Calculated properties

We ran DFT (r2SCAN) on Ag2S4W in I-42m and found that its density is 4.91 g/cm³, its energy above competing phases is 63 meV/atom and its cohesive energy is 4.02 eV/atom.
We ran r2SCAN+rVV10 on NiRuTaTe2 in P1 and found that its volume is 20.4 Å³ per atom.
When RbLa2CuS6 in C2/m is calculated with hybrid DFT (HSE06), the theoretical least direct gap is 2.34 eV.
We ran DFT (r2SCAN) on Mn2NiO6Ra in Cmcm and found that its theoretical least direct gap is 1.94 eV.
We ran hybrid DFT (HSE06) on Li2S in P6_3mc and found that its theoretical least direct gap is 4.82 eV, its density is 1.69 g/cm³ and its energy above competing phases is 94 meV/atom. When Li2S (Fm-3m) is measured, the density is 1.66 g/cm³.
We ran r2SCAN+rVV10 on AcS2SeY in Cmc2_1 and found that its density is 5.76 g/cm³, its energy above competing phases is -10 meV/atom and its cohesive energy is 5.87 eV/atom.
We ran DFT (r2SCAN) on CoGeHLu in P4/nmm and found that its volume is 13.0 Å³ per atom.
When ThNiPt2 in Pnma is calculated with DFT (r2SCAN), the energy of formation is -0.95 eV per atom.
We ran DFT-PBE on CuFe2Ge2 in Pmma and found that its density is 7.95 g/cm³, its energy above competing phases is 5 meV/atom, its cohesive energy is 4.26 eV/atom and its states at Fermi level is 0.37 per eV per atom.
We ran r2SCAN+U on K2Na2Lu3FeO8 in C2/m and found that its theoretical least direct gap is 2.60 eV.
We ran DFT (r2SCAN) on fresnoite (Ba2O8Si2Ti) and found that its density is 4.41 g/cm³, its energy above competing phases is -19 meV/atom and its cohesive energy is 6.43 eV/atom. Experimentally, it has a density of 4.45 g/cm³ (fresnoite, single crystal).
When CoNi6O7 in R3m is calculated with r2SCAN+U, the energy of formation is -1.18 eV per atom.
We ran r2SCAN+rVV10 on TlCrTe2 in P-3m1 and found that its density is 7.47 g/cm³, its energy above competing phases is -20 meV/atom, its cohesive energy is 3.21 eV/atom and its states at Fermi level is 0.15 per eV per atom.
When ErTh3As4 in Pm-3m is calculated with DFT (r2SCAN), the energy of formation is -1.64 eV per atom.
When Mo3S4Zn in P1 is calculated with hybrid DFT (HSE06), the theoretical least direct gap is 1.88 eV.
We ran r2SCAN+D4 on BiBr4Te2 in P-1 and found that its density is 5.18 g/cm³ and its energy above competing phases is 16 meV/atom.
When InSb in Pa-3 is calculated with r2SCAN+rVV10, the volume is 31.5 Å³ per atom. As measured, InSb (F-43m) has a volume of 33.98 Å³/atom (diffraction).
When NiS2Zn in Pc is calculated with r2SCAN+rVV10, the density is 4.29 g/cm³ and the cohesive energy is 3.81 eV/atom.
We ran r2SCAN+U on Mn6O9Y2 in C2/m and found that its density is 5.17 g/cm³ and its energy above competing phases is 62 meV/atom.
When Ag3O3Te in R-3 is calculated with DFT (r2SCAN), the energy of formation is -0.48 eV per atom.
When Ir3Sn4Sr in P4/mmm is calculated with DFT (r2SCAN), the shear modulus is 30 GPa and the Young's modulus is 84 GPa.
We ran PBE against the same mixture on C2TiV in I4_1/amd (compare: mixture) and found that its energy in PBE above the mixture of its competing phases is 42 meV per atom.
We ran r2SCAN+U, with Yb²⁺ and U = 5 eV on LiSbYb in F-43m (U: 5, valence: 2) and found that its position of the highest filled 4f level by r2SCAN+U is 0.6 eV.
When Cu3K8O8 in C2/m is calculated with DFT (r2SCAN), the energy of formation is -1.16 eV per atom.